DFT results

Mg2 Te3 Zn1 (Cc) | r²SCAN | enthalpy of formation -0.9 eV per atom
Au1 Si31 (Cm) | r²SCAN | enthalpy of formation 0.1 eV per atom
Li2MgGeO4 (Pmn21) | r²SCAN | density 3.37 g/cm³ | E_hull (compound itself excluded from the hull) -7 meV per atom | cohesive energy per atom 4.85 eV per atom
Al1 Ca3 Fe1 O12 Si3 (Ia3̄), ion: Cu, by: interstitial, directions: 1 | a search for hops corrected in HSE06 (with a learned potential, which alone relaxed some or all structures) | lowest barrier to long-range interstitial Cu migration with the HSE06 hybrid functional 0.362 eV
Ba2 O11 P2 Se1 Zn2 (P2₁/c) | r²SCAN+U, at the ground state's structure | estimated depth of the Ce³⁺ 5d level below the conduction band edge 0.98 eV
RuBe7Ge8As16 (P1), (1-10) surface | r²SCAN (remark: may be polar) | γ_surf 0.8 J/m2
Al1 O3 Ta1 (C2/m) | HSE | theoretical direct gap E_g^dir 1.37 eV | theoretical energy gap including spin-orbit interaction 0.93 eV
Tl4PbTe3 (I4/mcm) | r²SCAN+rVV10 | average volume per atom 32 Å3/atom [lab value: volume 31.96 Å³/atom (diffraction)]
Zn2TiO4 (Imma) | r²SCAN | enthalpy of formation -2.3 eV per atom [lab value: Zn2TiO4 (Fd-3m): formation enthalpy -393.1 kcal/mol (298 K)]
Au4 Hf3 (I4/mmm) | r²SCAN | average volume per atom 19 Å3/atom
O5 Pb2 Te1 (C2/c) | HSE06+D3 | theoretical bandgap 3.4 eV
Y6Bi17VO36 (P1) | HSE | theoretical direct gap E_g^dir 2.55 eV
As1 Te2 Ti2 (R3̄m) | r²SCAN+rVV10 | average volume per atom 23 Å3/atom
ordered Ge₀.₄₃₇₅Si₀.₅₆₂₅ (P1) | r²SCAN | bulk modulus B_0 86 GPa
Ni3B (Pnma), interstitial Zn | r²SCAN (remark: with one B atom pushed out of its site, with the framework broken) | E_bind (single Zn interstitial) -2.31 eV
Pt1 Sc2 Si1(110) slab (Fm3̄m) | r²SCAN | WF 3.5 eV
ordered Sr₀.₅Ca₀.₅O₂(101̄) slab (C2) | the study of adsorption in HSE06 (starting from r²SCAN's structures) | F adsorption energy (HSE06) 0.78 eV
O4 Sb1 Ta1 (Pnna) | r²SCAN | E_f(V_O) at the surface 3.99 eV
La4Ir2I (R-3m) | r²SCAN+rVV10 | average volume per atom 33 Å3/atom
Cr2GaN (P63/mmc) | r²SCAN | bulk modulus B_0 152 GPa
B1 Mg2 O5 Ti1 (Pbam) | r²SCAN+U | largest atomic magnetic moment 0.69 Bohr magnetons | saturation magnetic polarisation J_s 0.00 T | FM stabilisation energy against the most favourable competing order -23 meV per magnetic atom
B3 Fe5 (I4/mcm) | r²SCAN | largest atomic magnetic moment 2.42 Bohr magnetons | saturation magnetic polarisation J_s 1.88 T | modulus of the electron spin polarization P(E_F) 21 % | FM stabilisation energy against the most favourable competing order 102.8 meV per magnetic atom
Al1 Hg2 Li1 Te4 (Pmn2₁) | HSE | theoretical bandgap 1.6 eV
Be1 Mg3 Se4 (I4̄2m) | the study of doping limits (r²SCAN, against HSE06's band edges) | n-type Fermi-level pinning position below the conduction band edge 0.26 eV | p-type doping limit above the VBM 0.20 eV | larger of the doping-limit offsets E_C − E_lim(n) and E_lim(p) − E_V 0.26 eV